Task: estimate the PBEsol result for CoPt (Pm-3m) (at 6 GPa).
Answer: calculated band gap Eg 0.0 eV
In experiments on CoPt (P4/mmm) at ambient pressure, the band gap is 0 eV (metallic, no gap).

Task: estimate the PBEsol result for Zn2SeTe (P3m1) (at 2 GPa).
Answer: calculated band gap Eg 0.5 eV
In experiments on ZnSe0.5Te0.5 (alloy, F-43m) at ambient pressure, the band gap is 2.3 eV.

Q: What does HSE06@PBE give for kieserite-type MgH2SeO5 (C2/c) (+3% uniaxial strain along [010])?
A: The calculated band gap Eg is 5.4 eV.

Task: estimate the SCAN result for willemite-II trisilicon tetranitride (-1% (001) biaxial strain).
Answer: calculated band gap Eg 4.7 eV
As measured, unstrained Si3N4 (amorphous) has a band gap of 4.8 eV (photoelectron spectroscopy).

Q: What does PBE give for Mn2O3 (Ia-3)?
A: The calculated band gap Eg is 0.0 eV.
As measured, Mn2O3 (Ia-3) has a band gap of 1.4 eV (film, optical absorptance).

Q: What does PBE give for TiSiO4 (C2) (+0.5% biaxial strain in the (100) plane)?
A: The calculated band gap Eg is 3.5 eV.

Q: What does HSE06 give for Na3BiSe3 (#198) (at 0.5 GPa)?
A: The calculated band gap Eg is 2.5 eV.

Task: estimate the PBE0@PBE result for Ca3NAs (#221).
Answer: calculated band gap Eg 2.4 eV

Q: What does PBEsol give for ordered AlAs0.2Sb0.8 (#160) (-2% (0001) biaxial strain)?
A: The calculated band gap Eg is 0.5 eV.

Q: What does PBE give for Ti2ZrN3 (#139) (with the lattice vectors of Hf2ZrN3)?
A: The calculated band gap Eg is 0.0 eV.

Q: What does HSE03 give for tetragonal perovskite lead(II) titanate?
A: The calculated band gap Eg is 2.7 eV.

Task: estimate the LDA result for ordered WS0.5Se1.5 (#11).
Answer: calculated band gap Eg 0.9 eV

Q: What does PBEsol give for In2Ga3AlP6 (Cm)?
A: The calculated band gap Eg is 1.2 eV.

Q: What does HSE06@PBE give for CSi5N8 (#82) ([001] axis strained uniaxially by -0.5%)?
A: The calculated band gap Eg is 3.7 eV.

Task: estimate the HSE06@PBE result for β-sodium acid sulfate.
Answer: calculated band gap Eg 7.8 eV

Task: estimate the PBE+D3(BJ) result for Ga2AlN3 (#156) (P3m1-type order, 33% pairs of dissimilar atoms).
Answer: calculated band gap Eg 2.5 eV
In experiments on Ga2AlN3 (alloy, P63mc), the band gap is 4.09 eV (film, photoluminescence peak).

Q: What does LDA give for gamma-titanium monohydride (#131) (at 2.5 GPa)?
A: The calculated band gap Eg is 0.0 eV.

Task: estimate the RPBE result for spinel CdIn2O4 (Fd-3m) (+1.5% biaxial strain in the (110) plane).
Answer: calculated band gap Eg 0.9 eV

Task: estimate the HSE06@PBE result for ordered Hg0.2Cd0.8Te (#82) (with the lattice vectors of HgZn4Te5).
Answer: calculated band gap Eg 1.6 eV
In experiments on unstrained Hg0.2Cd0.8Te (alloy, F-43m), the band gap is 1.05 eV (300 K, optical transmission).

Task: estimate the PBEsol result for ordered NaTa0.5Nb0.5O3 (#25) (at 3 GPa).
Answer: calculated band gap Eg 2.0 eV

Task: estimate the LDA result for Bi3SbTe6 (R3m) (-1.5% biaxial strain in the (0001) plane).
Answer: calculated band gap Eg 0.4 eV

Task: estimate the HSE06 result for a sheet of MnLa2Se2Te2.
Answer: calculated band gap Eg 2.2 eV

Task: estimate the WC result for tetrataenite (NiFe) (under +3.6% shear between [110] and [001]).
Answer: calculated band gap Eg 0.0 eV

Task: estimate the HSE06@PBE result for PbFCl (#216).
Answer: calculated band gap Eg 4.8 eV
Experiment gives PbFCl (P4/nmm) a band gap of 5.2 eV (single crystal, reflection spectroscopy).

Task: estimate the PBEsol result for ZrNbNi2 (#6) ([010] axis strained uniaxially by -1.2%).
Answer: calculated band gap Eg 0.0 eV

Q: What does HSE06@PBE give for hexagonal diamond elemental silicon (#194) (-0.75% (0001) biaxial strain)?
A: The calculated band gap Eg is 1.0 eV.
Experimentally, unstrained Si (4-layer polytype, P63/mmc) has a band gap of 1.2 eV (optical transmission).

Q: What does LDA give for Mn3ZnN (#221) (-3% (001) biaxial strain)?
A: The calculated band gap Eg is 0.0 eV.

Task: estimate the HSE06 result for SrPbBiTaO6 (#38) (Amm2-type order, 100% pairs of dissimilar atoms).
Answer: calculated band gap Eg 2.2 eV

Task: estimate the HSE06@PBE result for dolomite (CaMgC2O6) (-1.2% (0001) biaxial strain).
Answer: calculated band gap Eg 7.2 eV

Task: estimate the PBE result for SrBeTiPb2 (#129) (-0.75% (001) biaxial strain).
Answer: calculated band gap Eg 0.0 eV

Task: estimate the PBE0@PBE result for HfPtS2Se2 (#156) ([1-100] axis strained uniaxially by +2%).
Answer: calculated band gap Eg 1.8 eV

Q: What does PBEsol give for B2AlP2As (#156)?
A: The calculated band gap Eg is 0.3 eV.